DFT results

r²SCAN run on Ag₂CdTiSe₂Te₂ (space group Fmm2, orthorhombic) finished: V/N = 29 A^3/atom
GGA-PBEsol run on In₂SbBi (space group I-42d, tetragonal) finished: V/N = 36 A^3/atom
r²SCAN run on IrSbSe (space group Pmn2₁, orthorhombic) finished: V/N = 21 A^3/atom
WC run on PbNbP2O8 (space group C2/m) finished: V/N = 14 A^3/atom
PET-MAD-S 1.6+D3(BJ) (machine-learned potential) run on In3GaTe10 (space group Cm) finished: V/N = 34 A^3/atom
HSE12s run on CuNb2S5O (space group P1), +4.5% uniaxial strain along [010] finished: V/N = 22 A^3/atom
DFT-LDA run on delafossite AgInO₂ finished: V/N = 14 A^3/atom [measured: volume 14.63 Å³/atom (diffraction)]
HISS+SOC run on K3Mg2BiO6 (space group C2/m) finished: V/N = 13 A^3/atom
SCAN+rVV10 run on PtSiS₃ (space group C2/m, monoclinic) finished: V/N = 21 A^3/atom
HSE run on FeAsTe (space group P21/c), -2% uniaxial strain along [010] finished: V/N = 17 A^3/atom
HSE run on AgNaSn₂Br₆ (space group R3, rhombohedral) finished: V/N = 35 A^3/atom
r2SCAN0+SOC run on InGaAl4N3P3 (space group Cm), -1.5% uniaxial strain along [100] finished: V/N = 15 A^3/atom
rev-vdW-DF2 run on SrZrPd₂ (space group P4/mmm, tetragonal) finished: V/N = 22 A^3/atom
GGA-PBEsol run on KInGe2O6 (space group C2/c) finished: V/N = 13 A^3/atom
r2SCAN+SOC run on Nb₄VCrC₂N₄ (space group Cm, monoclinic), +3% biaxial strain in the (100) plane finished: V/N = 11 A^3/atom
r²SCAN run on BaHgSn (space group P-6m2) finished: V/N = 35 A^3/atom [measured: BaHgSn (P63/mmc): volume 33.17 Å³/atom (diffraction)]